- O7 Sr1 V3 (space group Pmmn, no. 59), tantalum atom occupying a vanadium lattice site (9-fold site), 1 out of 12: DFT-HSE06 theoretical widest gap near the Fermi level 2.600 eV, theoretical gap between filled and empty levels 0.957 eV, net spin moment of the cell 12 μB, largest spin moment on one atom 0.844 μB
- AuAgS4 (space group P2/c), P substituting for S (site 1 of 2), 1 in 16: DFT-HSE06 theoretical widest gap near the Fermi level 0.369 eV, theoretical gap between filled and empty levels 0.000 eV
- beta-MgMoO4 (space group C2/m, no. 12): HSEsol theoretical widest gap near the Fermi level 5.366 eV, theoretical gap between filled and empty levels 5.366 eV; vs experimental value: optical gap = 4.97 eV (the energy at which the edge's Urbach tails converge, from 100 to 500 K, by optical absorption, on a single crystal)
- Al2 Hg1 Se1 Te3 (space group P1, no. 1): r2SCAN+rVV10 theoretical widest gap near the Fermi level 1.546 eV, theoretical gap between filled and empty levels 1.546 eV
- YScInN3 (space group P2/m), C substituting for N (next to 3 In, 1 Sc and 2 Y), 1 in 12: DFT-HSE06 theoretical widest gap near the Fermi level 1.654 eV, theoretical gap between filled and empty levels 0.000 eV
- C1 Cs6 P5 Pt3 (space group P1, no. 1), mid pair: DFT-HSE06 theoretical widest gap near the Fermi level 1.256 eV, theoretical gap between filled and empty levels 1.256 eV, interaction energy of the pair (negative for attraction) -0.484 eV
- Cu1 Ga1 Mg2 Se4 (space group I-42m, no. 121), arsenic atom occupying a selenium lattice site, 1 out of 20: optPBE-vdW theoretical widest gap near the Fermi level 0.769 eV, theoretical gap between filled and empty levels 0.000 eV
- SnZrO3 (space group R-3), neutral Zr interstitial, 40-atom cell: DFT-HSE06 theoretical widest gap near the Fermi level 1.147 eV, theoretical gap between filled and empty levels 1.147 eV